Simulation summary

When Cd4SSe3 (No. 215) is calculated with r²SCAN, the average κ_L at 300 K is 8.895 W/m·K and the isotropic average of the lattice thermal conductivity tensor at 300 K in the absence of isotopic disorder is 9.221 W/m·K.
When AsBeLi (No. 129) (-3% biaxial strain in the (100) plane) is calculated with PET-OMat-S (machine-learned potential), the average κ_L at 300 K is 12.23 W/m·K, the 300 K lattice thermal conductivity (LTC) transverse to the c axis is 14.29 W/m·K, the κ_L along the c axis at 300 K is 8.106 W/m·K and the isotropic average of the lattice thermal conductivity tensor at 300 K in the absence of isotopic disorder is 12.26 W/m·K.
We ran PET-MAD-S 1.6 (machine-learned potential) on HfO4Si (No. 141) (+4.5% shear strain between [110] and [001]) and found that its average κ_L at 300 K is 19.23 W/m·K, its 300 K lattice thermal conductivity (LTC) transverse to the c axis is 17.76 W/m·K, its κ_L along the c axis at 300 K is 22.19 W/m·K and its isotropic average of the lattice thermal conductivity tensor at 300 K in the absence of isotopic disorder is 19.37 W/m·K. Measurements on unstrained HfO4Si (I41/amd) find a thermal conductivity of 13.3 W/(m K) (polycrystal, 97.6% dense, 303 K, laser flash and hot disk) and a thermal conductivity of 11 W/(m K) (polycrystal, 295 K).
When zircon-type LuPO4 (I41/amd) (at 4 GPa) is calculated with PET-MAD-S 1.6+D3(BJ) (machine-learned potential), the average κ_L at 300 K is 15.18 W/m·K, the 300 K lattice thermal conductivity (LTC) transverse to the c axis is 13.66 W/m·K, the κ_L along the c axis at 300 K is 18.22 W/m·K and the isotropic average of the lattice thermal conductivity tensor at 300 K in the absence of isotopic disorder is 15.19 W/m·K. Experiment gives LuPO4 (I41/amd) at ambient pressure a thermal conductivity of 11.97 W/(m K) (polycrystal, 98% dense, 293 K, from thermal diffusivity and specific heat).
When O4TiZn2 (No. 227) is calculated with PET-MAD-S 1.6 (machine-learned potential), the average κ_L at 300 K is 8.639 W/m·K and the isotropic average of the lattice thermal conductivity tensor at 300 K in the absence of isotopic disorder is 8.756 W/m·K.
When ZnCN2 (R-3m) is calculated with r²SCAN, the average κ_L at 300 K is 4.834 W/m·K, the 300 K lattice thermal conductivity (LTC) transverse to the c axis is 4.037 W/m·K, the κ_L along the c axis at 300 K is 6.430 W/m·K and the isotropic average of the lattice thermal conductivity tensor at 300 K in the absence of isotopic disorder is 4.867 W/m·K.
We ran PET-OMat-S+D3(BJ) (machine-learned potential) on AlInP2 (No. 115) and found that its average κ_L at 300 K is 35.13 W/m·K, its 300 K lattice thermal conductivity (LTC) transverse to the c axis is 39.49 W/m·K, its κ_L along the c axis at 300 K is 26.40 W/m·K and its isotropic average of the lattice thermal conductivity tensor at 300 K in the absence of isotopic disorder is 35.22 W/m·K.
We ran GGA-PBEsol on wurtzite GaAs (P63mc) (-0.5% biaxial strain in the (11-20) plane) (remark: doubtful: two programs disagree under PBEsol) and found that its average κ_L at 300 K is 33.03 W/m·K, its κ_L along the c axis at 300 K is 33.74 W/m·K and its isotropic average of the lattice thermal conductivity tensor at 300 K in the absence of isotopic disorder is 33.60 W/m·K. In the lab, GaAs (F-43m) shows a thermal conductivity of 0.45 W/(cm K) (n-type). In the lab, unstrained GaAs (zincblende, F-43m) shows a thermal conductivity of 0.45 W/(cm K), or 45 W/(m K) (300 K).
We ran PET-OMAD-S (machine-learned potential) on B2GaSb3 (No. 156) and found that its average κ_L at 300 K is 26.24 W/m·K, its 300 K lattice thermal conductivity (LTC) transverse to the c axis is 31.66 W/m·K, its κ_L along the c axis at 300 K is 15.40 W/m·K and its isotropic average of the lattice thermal conductivity tensor at 300 K in the absence of isotopic disorder is 27.38 W/m·K.
When Al3As2P (No. 44) (-1.5% biaxial strain in the (001) plane) is calculated with PET-OMat-S (machine-learned potential), the average κ_L at 300 K is 45.29 W/m·K and the isotropic average of the lattice thermal conductivity tensor at 300 K in the absence of isotopic disorder is 45.29 W/m·K.
When MgO4Zn3 (No. 215) (at 6 GPa) is calculated with r²SCAN, the average κ_L at 300 K is 31.24 W/m·K and the isotropic average of the lattice thermal conductivity tensor at 300 K in the absence of isotopic disorder is 34.58 W/m·K.
We ran r²SCAN on MgNaP (No. 129) and found that its average κ_L at 300 K is 2.617 W/m·K, its 300 K lattice thermal conductivity (LTC) transverse to the c axis is 2.988 W/m·K, its κ_L along the c axis at 300 K is 1.875 W/m·K and its isotropic average of the lattice thermal conductivity tensor at 300 K in the absence of isotopic disorder is 2.650 W/m·K.
When HgMgSe2 (No. 160) is calculated with GGA-PBEsol (remark: doubtful), the average κ_L at 300 K is 2.305 W/m·K, the κ_L along the c axis at 300 K is 1.541 W/m·K and the isotropic average of the lattice thermal conductivity tensor at 300 K in the absence of isotopic disorder is 2.334 W/m·K.
When monoclinic As2Co is calculated with PET-OMat-S (machine-learned potential), the average κ_L at 300 K is 18.96 W/m·K and the isotropic average of the lattice thermal conductivity tensor at 300 K in the absence of isotopic disorder is 18.96 W/m·K. Measurements on As2Co (P21/c) find a thermal conductivity of 11.7 W/(m K) (polycrystal, 300 K, total thermal conductivity).
We ran GGA-PBEsol on Li2CuAs (F-43m) (remark: doubtful: two programs disagree under PBEsol) and found that its average κ_L at 300 K is 3.013 W/m·K and its isotropic average of the lattice thermal conductivity tensor at 300 K in the absence of isotopic disorder is 3.041 W/m·K.
When Al2GaN4Sc (No. 65) is calculated with r²SCAN (remark: doubtful: two programs disagree under PBEsol), the average κ_L at 300 K is 14.06 W/m·K and the isotropic average of the lattice thermal conductivity tensor at 300 K in the absence of isotopic disorder is 14.13 W/m·K.
When BeO (No. 136) is calculated with PET-OMat-S (machine-learned potential), the average κ_L at 300 K is 184.8 W/m·K, the 300 K lattice thermal conductivity (LTC) transverse to the c axis is 142.4 W/m·K, the κ_L along the c axis at 300 K is 269.8 W/m·K and the isotropic average of the lattice thermal conductivity tensor at 300 K in the absence of isotopic disorder is 186.5 W/m·K. Experimentally, BeO (P63mc) has a thermal conductivity of 270 W/(m K) (ceramic, 323 K, 99.5% BeO) and a thermal conductivity of 250 W/(m K) (substrate). Experimentally, BeO (bromellite, P63mc) has a thermal conductivity of 370 W/(m K) (in the basal plane).
When Al3GaO8Zn2 (No. 166) (+2.4% biaxial strain in the (0001) plane) is calculated with PET-MAD-S 1.6 (machine-learned potential), the average κ_L at 300 K is 17.23 W/m·K, the 300 K lattice thermal conductivity (LTC) transverse to the c axis is 16.10 W/m·K, the κ_L along the c axis at 300 K is 19.50 W/m·K and the isotropic average of the lattice thermal conductivity tensor at 300 K in the absence of isotopic disorder is 17.65 W/m·K.
When As2CdLi2Mg (No. 115) is calculated with r²SCAN, the average κ_L at 300 K is 3.923 W/m·K, the 300 K lattice thermal conductivity (LTC) transverse to the c axis is 4.382 W/m·K, the κ_L along the c axis at 300 K is 3.006 W/m·K and the isotropic average of the lattice thermal conductivity tensor at 300 K in the absence of isotopic disorder is 3.992 W/m·K.
When AsB2Sb (No. 160) (-3% uniaxial strain along [1-100]) is calculated with PET-MAD-S 1.6 (machine-learned potential), the average κ_L at 300 K is 274.7 W/m·K, the 300 K lattice thermal conductivity (LTC) transverse to the c axis is 327.1 W/m·K, the κ_L along the c axis at 300 K is 169.7 W/m·K and the isotropic average of the lattice thermal conductivity tensor at 300 K in the absence of isotopic disorder is 336.8 W/m·K.
We ran PET-MAD-S 1.6+D3(BJ) (machine-learned potential) on AlGaInN3 (No. 156) (at 2.5 GPa) and found that its average κ_L at 300 K is 73.97 W/m·K, its 300 K lattice thermal conductivity (LTC) transverse to the c axis is 86.83 W/m·K, its κ_L along the c axis at 300 K is 48.24 W/m·K and its isotropic average of the lattice thermal conductivity tensor at 300 K in the absence of isotopic disorder is 76.24 W/m·K.
When Mg3O5Zn2 (No. 166) (-0.8% biaxial strain in the (0001) plane) is calculated with r²SCAN, the average κ_L at 300 K is 11.95 W/m·K, the 300 K lattice thermal conductivity (LTC) transverse to the c axis is 13.99 W/m·K, the κ_L along the c axis at 300 K is 7.862 W/m·K and the isotropic average of the lattice thermal conductivity tensor at 300 K in the absence of isotopic disorder is 12.35 W/m·K.
When Al3Ga2N5 (No. 139) (+1.2% shear strain between [110] and [001]) is calculated with PET-MAD-S 1.6 (machine-learned potential), the average κ_L at 300 K is 17.66 W/m·K, the 300 K lattice thermal conductivity (LTC) transverse to the c axis is 19.41 W/m·K and the isotropic average of the lattice thermal conductivity tensor at 300 K in the absence of isotopic disorder is 17.74 W/m·K.
When rutile O2Sn (+2.4% biaxial strain in the (110) plane) is calculated with PET-OMat-S (machine-learned potential), the average κ_L at 300 K is 24.94 W/m·K, the 300 K lattice thermal conductivity (LTC) transverse to the c axis is 21.33 W/m·K, the κ_L along the c axis at 300 K is 32.16 W/m·K and the isotropic average of the lattice thermal conductivity tensor at 300 K in the absence of isotopic disorder is 25.88 W/m·K. In experiments on unstrained O2Sn (P42/mnm), the thermal conductivity is 30.3 W/(m K) (ceramic, 311 K, 98% O2Sn, bulk density 6.62 g/cm3). In experiments on unstrained O2Sn (rutile, P42/mnm), the thermal conductivity is 55 W/(m K) (in the basal plane). In experiments on unstrained O2Sn (tetragonal, P42/mnm), the thermal conductivity is 51.4 W/(m K) (single crystal, along c, 298 K, laser flash).
We ran GGA-PBEsol on anatase (O2Ti) (-0.8% uniaxial strain along [001]) (remark: doubtful: two programs disagree under PBEsol) and found that its average κ_L at 300 K is 9.580 W/m·K, its 300 K lattice thermal conductivity (LTC) transverse to the c axis is 11.10 W/m·K and its isotropic average of the lattice thermal conductivity tensor at 300 K in the absence of isotopic disorder is 9.612 W/m·K. When O2Ti (I41/amd) is measured, the thermal conductivity is 13.9 W/(m K) (film, 345 nm, in the basal plane, 295 K, beam-offset time-domain thermoreflectance). When O2Ti (anatase, I41/amd) is measured, the thermal conductivity is 5.7 W/(m K) (300 nm polycrystalline sputtered film, through-thickness, electrical conductivity below 3 S/m, pulsed light heating thermoreflectance).
When BFSe (No. 160) is calculated with rev-vdW-DF2 (remark: doubtful: two programs disagree under rev-vdW-DF2), the average κ_L at 300 K is 16.02 W/m·K, the 300 K lattice thermal conductivity (LTC) transverse to the c axis is 23.23 W/m·K, the κ_L along the c axis at 300 K is 1.589 W/m·K and the isotropic average of the lattice thermal conductivity tensor at 300 K in the absence of isotopic disorder is 16.44 W/m·K.
We ran r²SCAN on rock-salt BaTe (No. 225) and found that its average κ_L at 300 K is 8.592 W/m·K and its isotropic average of the lattice thermal conductivity tensor at 300 K in the absence of isotopic disorder is 8.898 W/m·K.
We ran PET-MAD-S 1.6 (machine-learned potential) on GeO4Ti (No. 65) and found that its average κ_L at 300 K is 20.02 W/m·K and its isotropic average of the lattice thermal conductivity tensor at 300 K in the absence of isotopic disorder is 20.34 W/m·K.
We ran r²SCAN on Cu2S2Se2SnZn (No. 42) (1 + 1 superlattice) and found that its average κ_L at 300 K is 7.532 W/m·K and its isotropic average of the lattice thermal conductivity tensor at 300 K in the absence of isotopic disorder is 7.634 W/m·K.
When BaO6Ta2 (No. 162) (-0.8% biaxial strain in the (0001) plane) is calculated with PET-OMat-S (machine-learned potential), the average κ_L at 300 K is 3.256 W/m·K, the 300 K lattice thermal conductivity (LTC) transverse to the c axis is 3.929 W/m·K, the κ_L along the c axis at 300 K is 1.908 W/m·K and the isotropic average of the lattice thermal conductivity tensor at 300 K in the absence of isotopic disorder is 3.259 W/m·K.
When CN2Na2 (No. 12) is calculated with r²SCAN, the average κ_L at 300 K is 5.921 W/m·K and the isotropic average of the lattice thermal conductivity tensor at 300 K in the absence of isotopic disorder is 5.922 W/m·K.
When Al2BaTe4 (No. 97) is calculated with PET-OMAD-S (machine-learned potential), the average κ_L at 300 K is 1.205 W/m·K, the 300 K lattice thermal conductivity (LTC) transverse to the c axis is 0.776 W/m·K, the κ_L along the c axis at 300 K is 2.063 W/m·K and the isotropic average of the lattice thermal conductivity tensor at 300 K in the absence of isotopic disorder is 1.214 W/m·K.